Computed values

With PBEsol+DMFT, we obtain for the (0 1 0) surface of NiLi2O3 in C2/m (d_slab = 4.2 Å) a long-time d-shell moment in the paramagnet (maximum over sites) of 0.746 μ_B, a largest instantaneous d-shell magnetic moment of 1.404 μ_B and a quasiparticle mass enhancement of 1.900.
With PBEsol, we obtain for Sn2Au3RuEr2 in P-4m2 an electronic DOS in a window of about ±0.4 eV centered on the Fermi energy of 1.701 states/eV per atom, a spin polarization near EF of -66.86 % and a largest single-site spin moment (m_max) of 2.561 μ_B.
Calculations on 1T-SnSe2 in P-3m1 with rVV10 yield a volume per atom of 27.1 Å³/atom. As measured, SnSe2 (P-3m1) has a volume of 25.73 Å³/atom (diffraction).
Calculations on a Te-on-Sb substitution (site 2 of 3) in SbS in P-3m1 (on 1 of 18 sublattice sites) with r2SCAN+D3(BJ) (remark: doubtful: the cells may differ in a second way, such as a distortion that only some of them made, so their differences needn't come from the stated change) yield a ΔE_sub of 0.83 eV.
Calculations on a Zn-on-Pt substitution (site 2 of 2) in Pt3Fe in P4/mmm (on 1 of 24 sublattice sites) with PBEsol yield an electronic DOS in a window of about ±0.4 eV centered on the Fermi energy of 0.894 states/eV per atom, a net μ_spin per cell of 0.020 μ_B and a largest single-site spin moment (m_max) of 3.289 μ_B.
Calculations on a neutral C vacancy (next to 6 Ti) in Ti5TaAl2C4 in P-3m1 (48-atom cell) with PBEsol+DMFT yield a long-time d-shell moment in the paramagnet (maximum over sites) of 0.111 μ_B and a largest instantaneous d-shell magnetic moment of 1.575 μ_B.
With HSE06, we obtain for a N-on-B substitution (site 1 of 3) in W3Ta3B4 in Cm (on 1 of 12 sublattice sites) an electronic DOS in a window of about ±0.4 eV centered on the Fermi energy of 0.264 states/eV per atom.
With AM05, we obtain for InTiMg4 in Amm2 an electronic DOS in a window of about ±0.4 eV centered on the Fermi energy of 0.840 states/eV per atom, a spin polarization near EF of 10.17 % and a largest single-site spin moment (m_max) of 0.940 μ_B.
Calculations on ZrSHBr in R3m with LDA (remark: doubtful: it includes the strain energy of another functional's geometry) yield a formation energy per atom of -1.48 eV/atom.
Calculations on a Sn-on-As substitution (next to 6 In) in AlIn5As3Sb3 in Amm2 (on 1 of 12 sublattice sites) with PBEsol yield a cell parameter a of 17.36 Å, a cell parameter along the b axis of 5.746 Å, a unit-cell parameter c of 5.924 Å, a mean dopant–neighbour distance over the 6 closest atoms of 2.982 Å and a change in cell volume per atom of 0.719 %.
With PET-OMat-S (machine-learned potential), we obtain for Sn2Fe13Ge in P4/mmm a volume per atom of 12.7 Å³/atom.
With HSE06, we obtain for a neutral Ga vacancy defect (site 2 of 3) in Al2Ga3InSb6 in C2 (36-atom supercell, referenced to the pure elements) (remark: doubtful: it includes the strain energy of another functional's geometry) an E_f of 3.13 eV.
With PBEsol, we obtain for a neutral Au vacancy in Pd9Au2Ag in P4/mmm (24-atom cell, from the pure elements) an E_f of 1.74 eV.
With PET-OMat-S (machine-learned potential), we obtain for Hf3Pd2Si4 in C2/m a formation energy per atom of -0.73 eV/atom.
With PBEsol, we obtain for the (1 1 0) surface of ZrMnSrN3 in P21/m (d_slab = 9.0 Å) an E_vac − E_VBM of 3.03 eV.
With SevenNet-0 (machine-learned potential), we obtain for a neutral native O interstitial in TiGe3O8 in P2/m (48-atom supercell, referenced to the pure elements) an E_f of 2.07 eV.
Calculations on HfTa4C5 in I4/mmm with r2SCAN yield a cell parameter a of 3.182 Å, a unit-cell parameter c of 22.45 Å, a mass density of 14.06 g/cc, a nearest-neighbor distance averaged over all atoms of 2.231 Å and a closest atom–atom distance of 2.220 Å.
With PET-OMat-S+D3(BJ) (machine-learned potential), we obtain for PtHgCl6 in C2/m a volume per atom of 24.9 Å³/atom.
Calculations on an As-on-Ge substitution (site 1 of 2) in ordered Ge0.375Si0.625 in I-42m (on 1 of 24 sublattice sites) with HSE06 yield a calculated largest spacing between adjacent energy levels near the Fermi level of 1.004 eV and a calculated energy of the lowest unoccupied state relative to the highest occupied state of 0.000 eV.
With PET-MAD-S 1.6 (machine-learned potential), we obtain for K2MgZrSe3S in Pm an isotropic shear modulus μ (Hill approximation) of 27.07 GPa, a polycrystalline Young's modulus (Hill) of 67.42 GPa, a highest Γ-point phonon frequency of the simulation cell of 287.9 cm-1, an energy relative to the composition-weighted average of K2MgZrS4 and K2MgZrSe4 in their P2/m forms of 0.889 meV/atom, a νH of 0.245 and a longitudinal sound velocity vl (polycrystalline) of 4.603 km/s.
With PBEsol, we obtain for a neutral Zn vacancy (next to 4 Sc and 4 Zn) in ScAgZn2 in F-43m (32-atom cell) an electronic DOS in a window of about ±0.4 eV centered on the Fermi energy of 0.466 states/eV per atom.
With r2SCAN, we obtain for Ti substituting for V (site 1 of 3) in V3GaO8 in Cm (16.7% Ti) a net μ_spin per cell of 3 μ_B and a largest single-site spin moment (m_max) of 0.826 μ_B.
With vdW-DF-cx, we obtain for the (1 1 0) surface of AgPdSc in I4mm (d_slab = 9.7 Å) (remark: doubtful: it includes the strain energy of another functional's geometry) a specific surface energy of 1.40 J/m^2.
Calculations on a neutral interstitial H atom in Al7Ag in R-3m (supercell size: 32 atoms, chemical potential limit: Ag-rich) with PBEsol yield an E_f of 0.63 eV.
Calculations on a Fe-on-Cu substitution in SnCu4Sr in F-43m (on 1 of 16 sublattice sites) with PBEsol+DMFT yield a long-time d-shell moment in the paramagnet (maximum over sites) of 2.727 μ_B and a largest instantaneous d-shell magnetic moment of 2.820 μ_B.
Calculations on a neutral Cr vacancy defect in RuCr2 in Fd-3m (supercell size: 24 atoms, chemical potential limit: Ru-rich) with HSE06 (remark: doubtful: it includes the strain energy of another functional's geometry) yield an E_f of 2.58 eV.
Calculations on ReGe11N12O6 in P1 with r2SCAN+rVV10 yield a largest single-site spin moment (m_max) of 0.439 μ_B.
Calculations on a neutral Ga vacancy defect (site 1 of 2) in GaPd2Sr in R-3m (48-atom supercell, referenced to the pure elements) with PBEsol yield an E_f of 2.27 eV.
With HSE06, we obtain for NbTi2Ge in P21/m a calculated energy gap of 0.00 eV.
Calculations on AlCuNi2 in I-4m2 with PBEsol yield a volume per atom of 11.3 Å³/atom.
With r2SCAN, we obtain for the (100) surface of GeSiC in I-4m2 (6.6 Å film) an electronic DOS in a window of about ±0.2 eV centered on the Fermi energy of 0.172 states/eV per atom.
Calculations on a Pd-on-Zn substitution in ZnO in F-43m (on 1 of 16 sublattice sites) with HSE06 (remark: doubtful: the run may have ended in a false, metastable or unconverged electronic or spin state) yield a calculated largest spacing between adjacent energy levels near the Fermi level of 0.993 eV. Experiment gives undoped ZnO (zinc blende, F-43m) a band gap of 3.27 eV.